Calculated properties

Compound	Symmetry	Case	Functional	Remark	Result	experimental value
Hf3S5Se	R3	sheet, 1 layer	PBE+D3(BJ)	-	directionally averaged hole effective mass (harmonic mean) 0.245 mₑ	-
O5 Ti1 W1	Pmn2_1, orthorhombic	(100) surface plane, 7.6 Å thick	HSEsol	-	EA 4.56 eV	-
S3 W1	Imma, orthorhombic	-	PBEsol	-	density of states N(E) averaged over approximately EF ± 0.4 eV 0.522 states/eV per atom	-
C1 Si1	Cm, monoclinic	-	r2SCAN	-	mean interatomic distance between silicon and its 4 nearest neighbouring atoms 1.953 Å; mean interatomic distance between carbon and its 4 nearest neighbouring atoms 1.861 Å	-
Bi2Te3	-	sheet	WC	-	theoretical largest energy gap near the Fermi level 0.862 eV; theoretical gap between the highest occupied and lowest unoccupied levels 0.862 eV	-
Mo1 Ru1	P-6m2, hexagonal	v_Ru (q = 0), in the molybdenum-rich limit, using a cell of 36 atoms	r2SCAN	doubtful: it includes the strain energy of another functional's geometry	defect formation energy 3.05 eV	-
L12 TiZn3	Pm-3m, cubic	(111) surface plane, 13.4 Å thick	RPBE	doubtful: it includes the strain energy of another functional's geometry	surface formation energy 1.57 J m-2	-
full-Heusler NbFe2Al	Fm-3m	-	MACE-MPA-0+D3(BJ) (machine-learned potential)	-	average volume per atom 12.7 Å³ per atom	-
Ba1 O6 Sr1 Ti2	Fm-3m, cubic	-	PBE	-	E_form -3.12 eV/atom	-
MnP-type PtSi	-	-	LDA	-	density of states N(E) averaged over approximately EF ± 0.2 eV 0.223 states/eV per atom	-
SnSi2Ge3	P3m1	(11-20) surface, 6.2 Å film, hydrogen-capped	r2SCAN	-	theoretical smallest direct gap 1.710 eV	-
ordered Cd0.5Zn0.5O	R3m, rhombohedral	(11-20) surface plane, 6.9 Å thick	LDA	doubtful: it includes the strain energy of another functional's geometry	surface formation energy 0.87 J m-2	-
Cs3Rb5Pb2Cl12	R32	-	HSE06@PBE	-	theoretical VBM–CBM gap 5.39 eV	-
InAlN2	P3m1	-	PBEsol	-	a 3.304 Å; length of lattice vector c 5.442 Å; theoretical density 5.481 g/cm³; average nearest-neighbor distance 1.953 Å; shortest interatomic contact 1.867 Å	-
La2O2Se	C2/m	under +1% of biaxial strain in the (10-10) plane	PBEsol	-	a 6.945 Å; b 4.086 Å; length of lattice vector c 7.164 Å	-
In2 S3	R-3m, rhombohedral	two-dimensional crystal, 2 ML	r2SCAN+D3(BJ)	-	theoretical smallest direct gap 1.539 eV	bulk In2 S3 (β, I41/amd): smallest direct gap = 2.0 eV (300 K, optical)
Ni1 Si2 Zr1	Pmn2_1, orthorhombic	-	PET-OMat-S (machine-learned potential)	-	average volume per atom 14.5 Å³ per atom	-
TaAl	P-6m2	-	PBE	-	E_form -0.19 eV/atom	TaAl (phase not stated): formation enthalpy = -19.2 kcal/mol (298 K)
ordered Ge0.5Si0.5O2	Cmmm, orthorhombic	(010) surface plane, 15.3 Å thick	PBE+D3(BJ)	-	EA 5.33 eV	-
Ba2 O6 Ti1 Zr1	P4mm, tetragonal	v_O (q = 0) (next to 2 Zr), vs. pure elements, 30 atoms/cell	WC	doubtful: it includes the strain energy of another functional's geometry	defect formation energy 6.88 eV	-
Ge2 Pd1 Pt1	Pmn2_1, orthorhombic	-	r2SCAN+rVV10	doubtful: it includes the strain energy of another functional's geometry	E_form -0.48 eV/atom	-
W	Im-3m, cubic	-	PBEsol	-	a 3.153 Å; theoretical density 19.47 g/cm³; average nearest-neighbor distance 2.731 Å; shortest interatomic contact 2.731 Å	a = 3.165 Å (powder, X-ray diffraction standard value), density = 19.3 g/cm³ (bcc, wire)
Al1 As5 Ga2 In2	P1, triclinic	-	PBEsol	-	E_form -0.28 eV/atom	-
Ba2 H6 Pt1	Cmce, orthorhombic	(110) surface plane, 10.9 Å thick	PBEsol	-	VBM depth below vacuum 3.71 eV	-